Simulation summary

r2SCAN meta-GGA run on Mo3CoB3 (Cmcm, No. 63) finished: density = 8.84 g/cm³, energy above competing phases = -5 meV/atom, cohesive energy = 6.23 eV/atom, states at Fermi level = 0.46 per eV per atom
r²SCAN+rVV10 run on Ga4AsP3 (Amm2, No. 38) finished: lattice thermal conductivity in its best direction at 300 K by the Boltzmann equation in r2SCAN = 52.11 W/(m K)
r2SCAN meta-GGA run on Pd14GaSn (P4/mmm, No. 123) finished: volume = 15 Å³ per atom
r2SCAN meta-GGA run on L21 LaAg2In finished: density = 8.34 g/cm³, energy above competing phases = 16 meV/atom, states at Fermi level = 0.35 per eV per atom
r2SCAN meta-GGA run on Ba2CuGeSi2(012) surface (Fmmm, No. 69) finished: work function = 3.0 eV
r2SCAN meta-GGA run on Mn3Ni5 (Cmmm, No. 65) finished: mean ε2 of the transitions between bands from 800 to 2500 nm = 38.7, mean absorption of a small sphere in water from 700 to 1350 nm = 3.25 μm² per μm³, mean absorption of a small sphere in water from 400 to 700 nm = 9.3 μm² per μm³
r2SCAN meta-GGA run on Mg2VRh5B2 (P4/mbm, No. 127) finished: calculated band gap = 0.0 eV
vdW-DF-cx run on Li4Ca3 (I4/mmm, No. 139) finished: calculated band gap = 0.0 eV
r2SCAN meta-GGA run on Ba2Nb2O7 (P-1, No. 2) finished: formation energy = -3.1 eV per atom
HSE06 hybrid DFT run on Cd2Sn2As3P (C2, No. 5) finished: volume = 28 Å³ per atom
HSE06 hybrid DFT run on InGaAsP (R3m) finished: calculated band gap = 0.7 eV
HSE06 hybrid DFT run on potassium metaphosphate (Pnma, No. 62) finished: volume = 17 Å³ per atom; vs experiment: volume = 17.11 Å³/atom (diffraction)